| Formula | Symmetry | Case | Method | Remark | Result | experiment |
|---|---|---|---|---|---|---|
| 3R-MoTe₂ | - | - | optB88-vdW | - | minimum optical phonon frequency ω_min at the Γ point (imaginary modes negative) 114.0 cm^-1 | - |
| ordered In₀.₅Al₀.₅N | Cm | +3.6% [010] uniaxial strain | PET-OMAD-S+D3(BJ) (machine-learned potential) | - | volume per atom 13 A^3/atom | - |
| PbSi₅N₈ | Pm | - | GFN1-xTB (tight binding) | doubtful | directional harmonic mean hole mass ⟨1/mh*⟩⁻¹ 2.046 m_0 | - |
| SrNbO₃ | Pm3̄m | - | DFT-r2SCAN | - | volume per atom 13 A^3/atom | SrNbO3 (Pnma): volume 13.07 Å³/atom (diffraction) |
| Ba₂MnFeO₅ | Fmmm | - | PBE+U | - | magnetic moment 0.1 Bohr magnetons per atom | - |
| ordered ZnS₀.₅Se₀.₅ | P3m1 | +2.4% (0001) biaxial strain | DFT (LDA) | - | volume per atom 21 A^3/atom | - |
| C15 ZrMo₂ | Fd3̄m | -1.6% [110] uniaxial strain | r2SCAN+rVV10 | - | density of states N(E) averaged over approximately EF ± 0.2 eV 0.508 states/eV per atom | - |
| TiCoAl₂ | P3m1 | - | SevenNet-l3i5 (machine-learned potential) | doubtful: it relaxed to a cell whose proportions differ from the given one's by over 8% | E_form -0.2 eV/atom | - |
| face-centered cubic Ag | - | - | GFN1-xTB (tight binding) | - | polycrystalline longitudinal sound velocity 3.905 km/s; vt (polycrystal) 1.575 km/s; Debye temperature ΘD from the average sound velocity 199.4 K | longitudinal speed of sound 3.6 km/s (approximate), transverse speed of sound 1.59 km/s (polycrystal, 293 K), Debye temperature 226 K (fcc, calorimetric, low-temperature limit) |
| Nb₂CrB₂ | P4/mbm | - | PET-OMat-S (machine-learned potential) | - | volume per atom 12 A^3/atom | - |
| Zr₂Nb₃C₂N₃ | R3m | at 3 GPa | DFT-PBEsol | - | density of states N(E) averaged over approximately EF ± 0.2 eV 0.329 states/eV per atom | - |
| cubic perovskite SrHfS₃ | - | - | DFT-PBEsol | - | directional harmonic mean hole mass ⟨1/mh*⟩⁻¹ 0.569 m_0; G_VRH 40.30 GPa; polycrystalline Young's modulus (Hill) 104.0 GPa; elastic stiffness constant C11 172.0 GPa; elastic stiffness constant C12 37.58 GPa | - |
| AuIn | P4/mmm | - | DFT-PBE | - | minimum optical phonon frequency ω_min at the Γ point (imaginary modes negative) 50.57 cm^-1 | - |
| HfGeO₄ | Pnc2 | - | DFT (LDA) | doubtful: it relaxed to a cell whose proportions differ from the given one's by over 8% | electron effective mass m* 0.91 m_0 | - |
| ordered Ba₀.₂₅Ca₀.₇₅O | C2/m | -1.5% (010) biaxial strain | rigid-ion Morse (force field) | - | E_strained − E_unstrained 3.624 meV/atom; mean in-plane stress σ∥ (positive = tensile) -2.612 GPa | - |
| B2 ScMg | Pm3̄m | - | DFT-PBEsol | - | ρ 2.541 g/cm³; mean nearest-neighbour distance 3.086 angstrom; unit-cell edge length a 3.564 angstrom; average of the 8 shortest interatomic distances from the Mg site 3.086 angstrom | a = 3.597 Å (experiment quoted from Pearson's Handbook) |
| W₂MoTiSi₅ | Cm | - | rev-vdW-DF2 | doubtful: the average over energy may be far from the value at the Fermi level itself, and can even change the other way | density of states N(E) averaged over approximately EF ± 0.2 eV 0.156 states/eV per atom | - |
| Al₃PNSb | P3m1 | - | DFT-PBE | - | calculated bandgap energy 0.0 eV | - |
| CaHCl | - | two-dimensional crystal | PBE0@PBE | - | electron affinity χ 1.4 eV | - |
| ordered Sc₀.₅In₀.₅N | R3̄m | +3% (112̄0) biaxial strain | DFT-PBE | - | calculated lowest direct bandgap 1.720 eV | - |
| ordered Hf₀.₂₅Zr₀.₂₅Ti₀.₅O₂ | Pm | - | WC | - | calculated lowest direct bandgap 2.033 eV | - |
| RbKPtI₆ | F4̄3m | - | MACE-MPA-0 (machine-learned potential) | - | volume per atom 42 A^3/atom | - |
| Zn₃O₂S | Imm2 | at 6 GPa | DFT-PBE | - | maximum first-shell bond length around zinc 2.003 angstrom; volumetric change -5.048 % | - |
| MnFe₄Co₂Ni₃ | P4mm | - | PET-OMat-S (machine-learned potential) | - | minimum optical phonon frequency ω_min at the Γ point (imaginary modes negative) 64.09 cm^-1 | - |
| Fe₂PdPt | P3m1 | - | DFT-PBEsol | - | volume per atom 13 A^3/atom | - |
| ScInGa₂O₆ | R3 | - | DFT-r2SCAN | - | volume per atom 11 A^3/atom | - |
| A15 Ta₃Au | - | +1.5% equibiaxial strain in (001), other strain components zero | WC | - | density of states N(E) averaged over approximately EF ± 0.2 eV 1.423 states/eV per atom | - |
| InAl₅N₅Sb | P3m1 | -2% (0001) biaxial strain | DFT-PBEsol | - | out-of-plane strain ε⊥ for the (0001) orientation 1.774 % | - |
| MoCo9 | P-6m2 | +1.6% biaxial strain in the (0001) plane | DFT-r2SCAN | - | density of states N(E) averaged over approximately EF ± 0.2 eV 0.900 states/eV per atom; near-EF spin polarization -56.54 %; largest atomic spin magnetic moment 1.944 μ_B; E_strained − E_unstrained 7.721 meV/atom; mean in-plane stress σ∥ (positive = tensile) 6.683 GPa | - |
| Mo₃Ru₃P₂ | Pm | at 2 GPa | DFT (LDA) | - | density of states N(E) averaged over approximately EF ± 0.2 eV 0.770 states/eV per atom | - |
| Al₂NCl | P3m1 | at 2 GPa | DFT-r2SCAN | - | calculated bandgap energy 0.0 eV | - |
| ScLuO₃ | R3̄c | - | DFT-PBEsol | - | unit-cell edge length a 5.595 angstrom; ρ 6.889 g/cm³; mean nearest-neighbour distance 2.008 angstrom | - |